Computed values

When neutral Rb on the Cs site in orthorhombic CsRb$_2$MgBr$_5$ (Immm, orthorhombic) (36-atom supercell, referenced to the pure elements) is calculated with PET-OMat-S (machine-learned potential), the formation energy is 0.23 eV.
We ran r2SCAN+SOC on the (0 1 0) face of monoclinic Y$_2$Hf$_2$N$_3$ (C2/m, monoclinic) (slab thickness = 8.4 Å) and found that its density of states within about 0.2 eV of the Fermi level is 0.451 states/eV per atom.
When a neutral Cd-site vacancy (site 2 of 4) in rhombohedral Cd$_4$Zn$_3$S$_6$Se (R3m, rhombohedral) (42-atom supercell, referenced to the pure elements) is calculated with r2SCAN+D3(BJ) (remark: doubtful: it includes the strain energy of another functional's geometry), the formation energy is 4.36 eV.
We ran SCAN+rVV10 on tetragonal Yb$_2$MnS$_4$ (I4$_1$/amd, tetragonal) (remark: 4f moments left out) and found that its density of states within about 0.4 eV of the Fermi level is 0.001 states/eV per atom and its largest spin moment on one atom is 4.368 μB.
When HfTaNbWSi2 (Cm) is calculated with DFT (r2SCAN), the density of states within about 0.4 eV of the Fermi level is 0.587 states/eV per atom, the shear modulus (Hill average) is 114.6 GPa, the Young's modulus (Hill average) is 291.2 GPa, the energy of mixing from HfTa2WSi2 and HfNb2WSi2 in the Fmm2 structure is -0.607 meV/atom, the Poisson's ratio (Hill average) is 0.270 and the longitudinal speed of sound in a polycrystal is 5.546 km/s.
When a Mo-for-Al substitution in rhombohedral Ti$_3$AlC (R$\bar{3}$m, rhombohedral) (substituted fraction x = 1/7) is calculated with r2SCAN+rVV10 (remark: doubtful: it includes the strain energy of another functional's geometry), the substitution energy is 1.58 eV.
We ran hybrid DFT (HSE06) on tetragonal Sc$_5$As$_4$Se (I4/m, tetragonal) and found that its density of states within about 0.4 eV of the Fermi level is 0.183 states/eV per atom.
When tetragonal TaW$_4$Mo$_5$ (P4/mmm, tetragonal) is calculated with PET-MAD-S 1.6 (machine-learned potential), the volume is 16.1 Å³ per atom.
When a Zn-for-Pb substitution in pyrite-type PbO$_2$ (dopant: Zn, 12.5%) is calculated with DFT (r2SCAN), the net spin moment of the cell is 2.074 μB and the largest spin moment on one atom is 0.267 μB.
We ran r2SCAN+D3(BJ) on monoclinic W$_3$SeS$_5$ (Cm, monoclinic) and found that its formation energy is -0.92 eV per atom.
We ran DFT (PBEsol) on breathing pyrochlore CuInCr$_4$S$_8$ and found that its lattice constant a is 9.962 Å. Experimentally, it has a = 10.06 Å (A-site ordered cubic spinel, 300 K, synchrotron powder XRD).
When the (11$\bar{2}$0) face of trigonal InAuCuBi (P3m1, trigonal) (slab thickness = 6.5 Å) is calculated with r2SCAN+SOC, the density of states within about 0.2 eV of the Fermi level is 0.473 states/eV per atom.
We ran DFT (PBEsol) on a neutral O interstitial in CrZnSF5 (P1) (32-atom cell) and found that its net spin moment of the cell is 12 μB and its largest spin moment on one atom is 2.489 μB.
We ran DFT (PBEsol) on a Be-for-Al substitution (site 1 of 2) in D022 TaAl$_3$ (I4/mmm, tetragonal) (dopant: Be, 3.7%) and found that its density of states within about 0.4 eV of the Fermi level is 0.205 states/eV per atom.
When a neutral Zr-site vacancy (17-fold site) in trigonal Zr$_5$Si$_3$N (P$\bar{3}$1m, trigonal) (54-atom supercell, referenced to the pure elements) is calculated with hybrid DFT (HSE06) (remark: doubtful: it includes the strain energy of another functional's geometry), the formation energy is 4.80 eV.
We ran HISS on a neutral At-site vacancy (2-fold site) in triclinic HfAt$_4$ (P$\bar{1}$, triclinic) (calculated in a cell of 30 atoms) and found that its calculated gap between filled and empty levels is 1.307 eV, its net spin moment of the cell is 1 μB and its largest spin moment on one atom is 0.323 μB.